First-principles data

| Compound | Symmetry | Case | Functional | Remark | Result | observed |
|---|---|---|---|---|---|---|
| TiNiZn2 | F-43m | - | r2SCAN | - | formation energy from the elements -0.31 eV atom⁻¹ | - |
| Ta4NiC4 | I4/m | - | PBEsol | - | B_0 234 GPa | - |
| MgZnTe3 | Pnma | temperature: 600, bands: hse06, carriers: electrons, doping: 19 | r2SCAN's bands fitted to HSE06's (with spin-orbit coupling) | - | band-gap energy of the bands employed, from HSE06 with spin-orbit coupling (SOC) 1.43 eV | - |
| Ca3Mg2Al4Si4P2 | C2/m | - | r2SCAN | - | G-modulus 49 GPa; Young's modulus 117 GPa | - |
| La6Ni6P16S | R3m | - | r2SCAN | - | B_0 104 GPa | - |
| Bi8W7S14 | P3 | - | HSE06 | - | calculated direct band gap 0.67 eV | - |
| La5InS4 | I4/m | - | r2SCAN | - | lowest principal value of ρ_e-ph at 300 K from the r2SCAN functional 33.21 micro-ohm cm; r2SCAN electrical resistivity anisotropy ratio (max/min) 1.48; phonon-limited resistivity at 77 K from the Ziman formula (r2SCAN) 7.29 micro-ohm cm; r2SCAN phonon-limited TCR at 300 K 0.357 % per K; τ_Drude (300 K, r2SCAN) 13.5 fs; Drude plasma frequency calculated with r2SCAN 2.92 eV | - |
| TlAgHg2As2Se6 | I-42m | - | HSE06 | - | calculated electronic band gap 1.67 eV | - |
| CaTh3P4 | Pm-3m | - | r2SCAN | - | formation energy from the elements -1.70 eV atom⁻¹ | - |
| KCoMn2O6 | Cmcm | - | Boltzmann equation in r2SCAN+U | - | coherence fraction κ_C/κ_L at 300 K (r2SCAN+U, BTE) 2.00 %; average frequency-normalised phonon broadening at 300 K at the r2SCAN+U level 0.8 % | - |
| Mg30CdZnO32 | P4/mmm | (100) surface plane | r2SCAN | - | surface formation energy 1.01 J/m² | - |
| AlTi3Si3O12N | R3 | - | r2SCAN | - | density 3.70 g/cm^3; energy above the convex hull of competing phases 73 meV per atom; cohesive energy E_c 6.50 eV atom⁻¹ | - |
| dysprosium oxide (Dy2O3) | R-3c | - | HSE06 | 4f levels left out | calculated electronic band gap 5.81 eV | Dy2O3 (Ia-3): band gap = 4.9 eV (optical edge) |
| MgGa2N2 | P3m1 | (01-13) surface | r2SCAN | may be polar | surface formation energy 1.58 J/m² | - |
| Heusler-type trimanganese silicide | - | - | r2SCAN | - | density 7.12 g/cm^3; energy above the convex hull of competing phases 80 meV per atom; cohesive energy E_c 3.79 eV atom⁻¹; electronic density of states at the Fermi level N(E_F) 0.52 per eV per atom | density = 6.6 g/cm³ (cubic) |
| VO2F | Pmm2 | - | r2SCAN+U | without LO-TO splitting | highest-frequency Γ mode without LO–TO splitting 1070 cm-1 | - |
| LaMgTaO5 | P4/nmm | - | r2SCAN | - | density 5.71 g/cm^3; energy above the convex hull of competing phases 98 meV per atom; cohesive energy E_c 6.76 eV atom⁻¹ | - |
| Ge2Mo2N5 | P63/mmc | - | r2SCAN | - | G-modulus 73 GPa; Young's modulus 180 GPa | - |
| Ga3AlTeSe3 | P1 | - | TASK | - | calculated E_g^dir − E_g (TASK) 0.00 eV | - |
| Cu3Al | C2/m | - | r2SCAN | - | volume 12.1 A^3/atom | - |
| SrAcGaTiO6 | P42/mmc | (100) surface | r2SCAN | - | surface formation energy 1.49 J/m² | - |
| Mg2SbN | P63/mmc | - | r2SCAN | - | volume 16.7 A^3/atom | - |
| TmInN2 | R-3m | - | r2SCAN+rVV10 | - | formation energy from the elements -1.11 eV atom⁻¹ | - |
| BiMnSbO6 | P312 | - | HSE06 | - | calculated electronic band gap 2.43 eV | - |